At the SevenNet-0+D3(BJ) (machine-learned potential) level, KLaTi2O6 (space group Amm2) (under 4 GPa) shows a volume of 11.7 A^3/atom.

According to rev-vdW-DF2, Pb2ZrTiO6 (space group I4mm) (+2% biaxial strain in the (100) plane) has a calculated band-gap energy of 2.06 eV.

According to PBE, ordered Hg0.75Zn0.25Te (space group P-4m2) (+2.4% (001) biaxial strain) has a ΔE vs. the undeformed cell of 4.410 meV per atom and an average in-plane stress (σxx + σyy)/2 (tensile > 0) of 0.869 GPa.

At the SevenNet-0 (machine-learned potential) level, Fe4PtNi5 (space group P2/m) (-3% (100) biaxial strain) shows a ΔE vs. the undeformed cell of 20.67 meV per atom and an average in-plane stress (σxx + σyy)/2 (tensile > 0) of -9.471 GPa.

At the GFN1-xTB (tight binding) level, Bi6TeSe5 (space group P3m1) (-1% (0001) biaxial strain) shows a volume of 27.2 A^3/atom.

At the PBE+U level, Gd2Ta2O7Cl2 (space group C2/m) shows a largest on-site spin moment of 6.840 μ_B.

According to PBE+SOC, Nb6PtAu (space group Pm-3) (-2.4% (001) biaxial strain) has a density of states N(E) averaged over approximately EF ± 0.2 eV of 1.171 states/eV per atom.

According to PET-OMat-S (machine-learned potential), VFe (space group Cmmm) has a volume of 12.0 A^3/atom. Experiment gives VFe (Pm-3m) a volume of 12.32 Å³/atom (diffraction).

At the PBEsol level, CuAu-ordered In0.5Ga0.5Sb (ε_biax = +2% in the (001) plane, all other strains zero) shows a mean nearest-neighbour (NN) spacing of 2.744 Å, a minimum first-shell coordination distance d_min of Sb of 2.714 Å and a longest Sb bond length in the first coordination shell of 2.834 Å.

According to PET-OMAD-S (machine-learned potential), Sb (space group P6_3/mmc) has a Hill-averaged shear modulus GH of 18.54 GPa, an isotropic Young's modulus in the Voigt–Reuss–Hill (VRH) scheme of 49.97 GPa and an energy per atom referenced to the R-3m structure of 141.2 meV per atom. Experimentally, Sb (R-3m) has a shear modulus of 21 GPa (polycrystal) and a Young's modulus of 75.8 GPa.

At the r2SCAN level, CoNiCuAl3 (space group Amm2) (+3% shear strain between [100] and [001]) shows a mean nearest-neighbour (NN) spacing of 2.438 Å, a minimum first-shell coordination distance d_min of Ni of 2.426 Å and a longest Ni bond length in the first coordination shell of 2.546 Å.

According to PBEsol, ordered AlSb0.25As0.75 (space group P-43m) (remark: without LO-TO splitting) has a highest optical phonon frequency at Γ of 382 1/cm.

According to PBEsol, RuFe2Pd (space group P4/mmm) (-2.4% (001) biaxial strain) (remark: doubtful) has a calculated band-gap energy of 0.00 eV.

At the rev-vdW-DF2 level, Mn4SeTe3 (space group P4mm) (remark: not the ground state) shows a net magnetic moment μ of 0.74 Bohr magnetons per atom.

At the r2SCAN level, ZnBeSeTe (space group P3m1) (remark: without LO-TO splitting) shows a highest optical phonon frequency at Γ of 500 1/cm.

According to PET-OMat-S (machine-learned potential), WVO4 (space group I-4m2) has a bulk modulus B0 of 166 GPa.

According to PBE+D3(BJ), ZrReS4 (space group P-6m2) has a theoretical density of 5.830 g/cm3, a mean nearest-neighbour (NN) spacing of 2.474 Å, a unit-cell edge length a of 3.373 Å, a c lattice constant of 11.73 Å and a mean distance d_avg of the 6 nearest atoms from the Re site of 2.415 Å.

According to SevenNet-l3i5 (machine-learned potential), ordered Hf0.5Ti0.5N (space group Pmmn) (strained +3.6% in shear between [010] and [001]) has a ΔE vs. the undeformed cell of 3.593 meV per atom and a τ of 2.991 GPa.

At the revPBE level, Ca3MnReO7 (space group I4mm) (remark: doubtful: it includes the strain energy of another functional's geometry) shows a heat of formation of -2.24 eV per atom.

According to PBE, Mo2GeC (space group P3m1) has a volume of 16.1 A^3/atom.

According to WC, Cr2HfZrN4 (space group Cmmm) (-3% biaxial strain in the (001) plane) has a calculated band-gap energy of 0.00 eV.

According to r2SCAN, Ti4TaC2N3 (space group R3m) has a density of states N(E) averaged over approximately EF ± 0.2 eV of 0.369 states/eV per atom.

According to SevenNet-0 (machine-learned potential), Mg2ZrTiO6 (space group P4/mmm) (under a pressure of 5 GPa, starting symmetry P4/mmm) has a volume of 12.4 A^3/atom.

According to PBE+U, SrPbTi2O6 (space group Imm2) (under uniaxial strain of +1.5% in the [001] direction) has a reciprocal of the direction-averaged inverse hole effective mass of 1.183 mₑ.